Simulation summary

Within DFT (PBE), SrZrO2Se [P4/mmm] is found to have an average volume per atom of 19 Å³ per atom.

ordered SnSe1.25S0.75 [Cm] was studied in PBE+D3(BJ) (remark: without LO-TO splitting), where its highest optical phonon frequency at Γ equals 295 1/cm.

Within MACE-MPA-0 (machine-learned potential), Li3Hg [Fm-3m] (-0.8% biaxial strain in the (110) plane) is found to have an E(ε) − E(0) of 0.378 meV per atom and a mean in-plane stress σ∥ (positive = tensile) of -0.434 GPa.

ordered CdSe0.5Te0.5 [R-3m] (+1.5% shear strain between [1-100] and [0001]) was studied in PET-MAD-S 1.6 (machine-learned potential), where its E(ε) − E(0) equals 0.545 meV per atom and its σ_shear equals 0.453 GPa.

GaBAsSb [R3m] was studied in hybrid DFT (HSE06), where its calculated direct gap Eg,dir equals 1.442 eV.

Within DFT (PBEsol), Mn2Ta2O7 [Fd-3m] (spins ferromagnetic) is found to have an average volume per atom of 12 Å³ per atom.

Within DFT (r2SCAN), an ultrathin sheet of TaS2 (tantalum disulphide) (+0.8% biaxial strain in its plane) is found to have an average DOS within approximately ±0.2 eV of the Fermi level of 0.753 states/eV per atom, an E(ε) − E(0) of 1.961 meV per atom and an avg. in-plane σ2D (tension > 0) of 1.335 N/m.

Within r2SCAN+rVV10, PbZnSSe [P3m1] (remark: doubtful: it includes the strain energy of another functional's geometry) is found to have an enthalpy of formation of -0.6 eV atom⁻¹.

In experiments on unstrained Fe (bcc, Im-3m), the saturation moment per atom is 2.2 μB. bcc elemental iron [Im-3m] (+3% biaxial strain in the (001) plane, other dimensions held) was studied in revTPSS, where its net magnetic moment μ equals 2.3 μB per atom.

When unstrained TlCl (phase not stated) is measured, the hole mass is 0.98 m_e (transverse, polaron mass, 100 ellipsoid, at 5 K or lower, cyclotron resonance). Within GLLB-SC, TlCl (thallium monochloride) [Cmcm] (+0.5% biaxial strain in the (100) plane) is found to have a hole effective mass (harmonic mean over directions) of 0.540 mₑ.

In the lab, unstrained ZnSe (cubic, F-43m) shows an electron mass of 0.16 m_e. ZnSe (zinc monoselenide) (+1.2% uniaxial strain along [110]) was studied in GLLB-SC, where its average electron effective mass equals 0.12 mₑ.

PdAuSn8 [C222] (-1.5% biaxial strain in the (001) plane) was studied in DFT (r2SCAN) (remark: doubtful), where its E(ε) − E(0) equals 4.218 meV per atom.

Zr3C2 [P63/mmc] (at 8 GPa) was studied in DFT (PBEsol), where its volumetric strain equals -5.298 %.

Ba2SnTiO6 [P4/mmm] (started as Pmmm) was studied in rSCAN, where its calculated direct gap Eg,dir equals 2.426 eV.

Within DFT (LDA), K2CdSiSe4 [I-4] (remark: doubtful: it includes the strain energy of another functional's geometry) is found to have an enthalpy of formation of -0.8 eV atom⁻¹.

Sr2HfTiO6 [Amm2] (started as Amm2) was studied in SevenNet-0 (machine-learned potential), where its GH equals 72.92 GPa, its Hill Young's modulus EH equals 184.5 GPa, its VRH Poisson's ratio equals 0.265, its longitudinal wave velocity of the polycrystalline aggregate equals 6.095 km/s, its isotropic aggregate VS equals 3.446 km/s and its θD from the mean sound velocity equals 479.7 K.